Calculated properties

PdPt3Ge2Si2 (Pm); rev-vdW-DF2 (remark: doubtful: it includes the strain energy of another functional's geometry); heat of formation: -0.5 eV atom⁻¹
YScIn$_{2}$N$_{4}$ (C2); PBE (remark: doubtful); harmonic mean of the directional hole effective masses: 0.642 m₀
Cu$_{3}$S$_{2}$Se (P$\bar{6}$m2), ε$_{biax}$ = -1.5% in the (0001) plane; SevenNet-l3i5 (machine-learned potential); average volume per atom: 18 Å3/atom
4H-carborundum, +1% strain along [0001], no Poisson relaxation; GFN1-xTB (tight binding); E$_{strained}$ − E$_{unstrained}$: 1.573 meV/atom; uniaxial normal stress (compression negative): 4.432 GPa
TiNbCo$_{4}$ (F$\bar{4}$3m), (001) biaxial strain, ε$_{∥}$ = +1.5%, ε$_{⊥}$ = 0; PBE; total magnetic moment per atom: 0.3 μB per atom
cubic perovskite SrTaO$_{3}$; MACE-MPA-0 (machine-learned potential); wavenumber of the lowest-lying optical phonon at the Brillouin zone centre (negative if imaginary): 69.54 cm⁻¹
Mo2S3Se (Pm); PBE+D3(BJ); computed energy band gap: 0.7 eV [observed: Mo2S3Se (alloy, P63/mmc): optical gap 1.79 eV (1 layer, photoluminescence)]
CrCS (Pmn2$_{1}$), ε$_{biax}$ = +0.8% in the (001) plane; SCAN; DOS within ~0.2 eV of E$_{F}$: 0.650 states/eV per atom; E$_{strained}$ − E$_{unstrained}$: 0.841 meV/atom; average in-plane stress (tensile positive): 1.513 GPa
FeNbS$_{4}$ (Cmmm); PBE; average volume per atom: 18 Å3/atom
B2 cobalt monoaluminide (Pm$\bar{3}$m), uniaxial strain ∥ [111]: +2%; PBE; average volume per atom: 12 Å3/atom
lutetium orthotantalate (LuTaO$_{4}$) (P$\bar{4}$m2), at p = 10 GPa; PBE (remark: without LO-TO splitting); top zone-centre optical mode: 683 cm⁻¹
Pt2Al3 (P-3m1), -1.6% biaxial strain in the (0001) plane; PBE; DOS within ~0.2 eV of E$_{F}$: 0.168 states/eV per atom
ordered Zr$_{0.5}$Ti$_{0.5}$S$_{2}$ (Pmmn); PBEsol0; computed energy band gap: 2.1 eV
GaAl$_{5}$As$_{6}$ (Cm); optB88-vdW; harmonic mean of the directional hole effective masses: 0.215 m₀
ZrSiC$_{2}$ (P3m1), uniaxial strain ∥ [1$\bar{1}$00]: +2%; PBE (remark: without LO-TO splitting); top zone-centre optical mode: 824 cm⁻¹
h-barium titanium oxide, uniaxial strain ∥ [0001]: +2%; SevenNet-0+D3(BJ) (machine-learned potential); E$_{strained}$ − E$_{unstrained}$: 3.889 meV/atom; uniaxial normal stress (compression negative): 4.667 GPa
Al4PAs3 (I-42m); mBJ; electron effective mass: 0.35 m₀
CdSnO2 (Pm); PBE; crystal density: 6.116 g cm⁻³; average nearest-neighbor distance ⟨d$_{NN}$⟩: 2.155 Å; unit-cell parameter a: 5.175 Å; b-axis length: 3.555 Å; c-axis lattice parameter: 11.65 Å; β (conventional cell): 91.55 °
HfZrCN (P2$_{1}$/m); TPSS; DOS within ~0.4 eV of E$_{F}$: 0.238 states/eV per atom
KScBr$_{4}$ (Cmmm), +4.5% shear, axes [001] and [100]; r²SCAN (remark: doubtful); electron effective mass: 1.85 m₀
Sc$_{4}$InGaN$_{6}$ (C2/m), ε$_{biax}$ = -4.5% in the (001) plane; PBE; unit-cell parameter a: 15.69 Å; b-axis length: 3.065 Å; c-axis lattice parameter: 5.729 Å; crystal density: 5.662 g cm⁻³; average nearest-neighbor distance ⟨d$_{NN}$⟩: 2.133 Å; minimum first-shell distance around N: 2.085 Å
SrTiB$_{4}$C$_{4}$ (P4/m), lattice fixed to that of SrZrB$_{4}$C$_{4}$; PBEsol; DOS within ~0.2 eV of E$_{F}$: 0.145 states/eV per atom
Sn$_{3}$MgO$_{4}$, sheet; HSE06; computed minimum direct band gap: 3.554 eV
Cs$_{3}$Mg$_{2}$MnF$_{9}$ (P6$_{3}$/mmc); PBE+U; maximum local spin moment: 4.690 μ_B
Cd3ZnSe4 (Pm), +1.6% uniaxial strain along [100]; PET-OMAD-S (machine-learned potential); E$_{strained}$ − E$_{unstrained}$: 1.475 meV/atom; uniaxial normal stress (compression negative): 1.127 GPa
HfMn$_{5}$O$_{6}$ (P$\bar{6}$); PET-OMat-S (machine-learned potential) (remark: not the ground state); isotropic shear modulus μ (Hill approximation): 33.06 GPa; Hill Young's modulus E$_{H}$: 90.96 GPa; stiffness matrix element C11: 165.1 GPa; stiffness matrix element C12: 123.3 GPa; stiffness matrix element C13: 59.40 GPa; stiffness matrix element C33: 286.9 GPa
HfSeTe, sheet; HSE06; computed minimum direct band gap: 1.217 eV
CdGa$_{2}$SnO$_{6}$ (P$\bar{6}$m2), at p = 9 GPa; PBE; DOS within ~0.2 eV of E$_{F}$: 0.103 states/eV per atom
BaFe$_{2}$ZrO$_{6}$ (R3); PBEsol; crystal density: 5.990 g cm⁻³; average nearest-neighbor distance ⟨d$_{NN}$⟩: 2.027 Å; unit-cell parameter a: 5.431 Å; c-axis lattice parameter: 14.20 Å; average distance from the Zr site to its 6 nearest neighbors: 2.122 Å
SiIn (Fm-3m); PBE; average volume per atom: 22 Å3/atom
ordered In$_{0.5}$Ga$_{0.5}$S$_{0.25}$Se$_{0.75}$ (P3m1); PBE+D3(BJ); stiffness matrix element C13: 10.88 GPa; stiffness matrix element C33: 37.49 GPa; stiffness matrix element C44: 8.85 GPa
LaLuY$_{2}$O$_{6}$ (Pm), uniaxial strain ∥ [010]: -3%; WC (remark: doubtful); harmonic mean of the directional hole effective masses: 1.082 m₀